Computed values

Calculations on As3Li4O20V5 (Pm, No. 6) with r2SCAN+U (remark: the magnetic order is undecided) yield a site magnetic moment (max.) of 0.71 μB, a J_s of 0.12 T and a lowest energy among non-FM spin configurations, referenced to FM of 0.0 meV per magnetic atom.
Calculations on FeGe2S5 (C2221, No. 20) (transition: Néel) with r2SCAN fit to orders yield a MFA antiferromagnetic transition temperature T_N by energy-mapping analysis of 725 K, a Curie-Weiss temperature from energy mapping of -827 K, a magnon band width W_mag (fit to spin configurations) of 99 meV and a magnon velocity v_m by energy-mapping analysis of 36.3 km s⁻¹.
Calculations on palladium platinum selenide (PdPtSe2) (P42/m, No. 84) with r2SCAN yield a crystallographic density D_x of 9.57 g/cc, an energy relative to the most stable decomposition products of 9 meV/atom, an E_coh per atom of 4.09 eV atom⁻¹ and a DOS at the Fermi level of 0.02 per eV per atom.
Calculations on PBr2Cl (P212121) with r2SCAN+D4 yield a magnetic moment of 0.00 μ_B/atom.
Calculations on LaMo6Se8 (R-3) with derived from a Pourbaix diagram (r2SCAN, with tabulated energies of ions and oxides) yield a maximum Pourbaix decomposition energy per Mo atom at pH 0 from −0.2 to 0.2 V of 1.15 eV.
With PBE, we obtain for GdGeKS4 (P21, No. 4) an average volume per atom of 26.7 Å3/atom.
With r2SCAN+rVV10, we obtain for BeF4O4P2 (I-42d, No. 122) an enthalpy of formation of -2.74 eV atom⁻¹.
Calculations on strontium lead hafnium oxide (SrPbHf2O6) (Imm2, No. 44) with r2SCAN+rVV10 yield a crystallographic density D_x of 9.07 g/cc and an E_coh per atom of 6.82 eV atom⁻¹.
With HSEsol, we obtain for cesium cadmium tin selenide (Cs2CdSnSe4) (I-42m, No. 121) a calculated min. direct gap of 2.65 eV, a calculated band gap in the presence of spin-orbit coupling of 2.49 eV, a crystallographic density D_x of 5.20 g/cc and an energy relative to the most stable decomposition products of 10 meV/atom.
Calculations on alpha-Zr (P63/mmc) with PBE yield an enthalpy of formation of 0.00 eV atom⁻¹.
Calculations on cesium magnesium iodide (CsMgI3) (I4/mcm, No. 140) with rev-vdW-DF2 yield an average volume per atom of 39.4 Å3/atom.
Calculations on gadolinium manganese oxide (GdMnO4) (I41/a, No. 88) with PBE yield an average volume per atom of 12.3 Å3/atom.
Calculations on sodium copper chromium selenide (Na4Cu3Cr6Se12) (P1, No. 1) with r2SCAN+rVV10 yield a magnetic moment of 0.76 μ_B/atom.
With r2SCAN+rVV10, we obtain for potassium gold bromide (KAuBr2) (Pnma, No. 62) an average volume per atom of 30.4 Å3/atom.
Calculations on cadmium indium vanadium oxide (CdInV2O6) (Pmn21, No. 31) with r2SCAN yield a site magnetic moment (max.) of 1.14 μB, a J_s of 0.00 T, an absolute spin polarisation at the Fermi level of 0.0 % and a lowest energy among non-FM spin configurations, referenced to FM of -6 meV per magnetic atom.
Calculations on manganese vanadium oxide (Mn2VO4) (Cm, No. 8) with r2SCAN+U yield a calculated band gap of 0.28 eV.
Calculations on cobalt germanide (CoGe2) (Cmce, No. 64) with r2SCAN yield an enthalpy of formation of -0.01 eV atom⁻¹.
Calculations on calcium zinc nitride (Ca2ZnN2) (I4/mmm, No. 139) with r2SCAN yield a shear modulus G of 49 GPa and a modulus of elasticity of 124 GPa.
Calculations on ISSc (P3m1, No. 156) with PBE yield a magnetic moment of 0.00 μ_B/atom.
With PBE, we obtain for B4O12Si3 (R3, No. 146) a magnetic moment of 0.00 μ_B/atom.
With r2SCAN, we obtain for Cu2ScInS4 (I-42m) an enthalpy of formation of -0.98 eV atom⁻¹.
Calculations on MnTi2O4 (Cmcm) with r2SCAN+U yield a crystallographic density D_x of 4.88 g/cc and an energy relative to the most stable decomposition products of 31 meV/atom. When MnTi2O4 (spinel, Fd-3m) is measured, the density is 4.37 g/cm³ (pycnometry).
With r2SCAN, we obtain for LiMn2SbO6 (R3) an average volume per atom of 10.6 Å3/atom.
With r2SCAN+rVV10, we obtain for hafnium zirconium nitride (Hf2ZrN4) (Cmcm, No. 63) an enthalpy of formation of -1.93 eV atom⁻¹.